| compound | space group | theory | volume per atom [Å^3/atom] | measured |
|---|---|---|---|---|
| La8P4Se3 | C2/m | r²SCAN+rVV10 | 29.4 | - |
| DyMn6Sn6 | P6/mmm | DFT-r2SCAN | 19.3 | - |
| Sc3Co3Zn8 | Immm | DFT-r2SCAN | 15.2 | - |
| La2RhIr3Ge4 | P-4m2 | DFT-r2SCAN | 18.7 | - |
| LuNiSi2 | Cmcm | DFT-r2SCAN | 15.4 | - |
| TaGa2 | Cmcm | DFT-r2SCAN | 16.0 | - |
| LiCrV(P2O7)2 | P1 | r²SCAN+U | 12.0 | - |
| SrAg3In | Cm | DFT-r2SCAN | 24.4 | - |
| Rb3Li2ZnF9 | P-3m1 | DFT-r2SCAN | 14.2 | - |
| Na2MgSe2 | Ibam | r²SCAN+rVV10 | 24.9 | - |
| MnFe2 | C2/m | DFT-r2SCAN | 12.3 | - |
| CaMg2At6 | C2/m | r²SCAN+rVV10 | 39.4 | - |
| Sr2CaBN3 | P4/mmm | DFT-r2SCAN | 16.5 | - |
| Na2CuGaF7 | C2/c | DFT-r2SCAN | 12.2 | - |
| Cs2Ho2HfS6 | C2/m | r²SCAN+rVV10 | 29.1 | - |
| YAu4GaAl2 | R-3m | DFT-r2SCAN | 18.8 | - |
| SrCa2Zn3 | P4/mmm | DFT-r2SCAN | 25.9 | - |
| C22H28I2N4O2PtS2 | P-1 | r²SCAN+rVV10 | 10.9 | - |
| In4SnGeSe8 | R3m | r²SCAN+rVV10 | 27.5 | - |
| Ir6Zn5Ga | Immm | DFT-r2SCAN | 13.6 | - |
| RaSrMgWO6 | F-43m | DFT-r2SCAN | 13.2 | - |
| BiCuMo2O8 | P1 | DFT-r2SCAN | 13.1 | - |
| Ba3SrBr8 | I4/mmm | r²SCAN+rVV10 | 36.4 | - |
| Ti4Zn3Ga | Pmmm | DFT-r2SCAN | 15.4 | - |
| TmTe3 | Cmcm | r²SCAN+rVV10 | 29.3 | volume 28.79 Å³/atom (300 K, diffraction) |
| AuGaTe | P2_1/c | r²SCAN+rVV10 | 25.0 | - |
| KLiPb2Br6 | R3 | r²SCAN+rVV10 | 33.3 | - |
| Y2PdAg | P2_1/m | DFT-r2SCAN | 23.5 | - |
| MgAu6Zn2 | P-3m1 | DFT-r2SCAN | 16.7 | - |
| Y8GaP3Se4 | R-3m | DFT-r2SCAN | 23.9 | - |
| La8PdZn2 | C2/m | DFT-r2SCAN | 30.8 | - |
| MgGa4 | Imma | DFT-r2SCAN | 18.0 | - |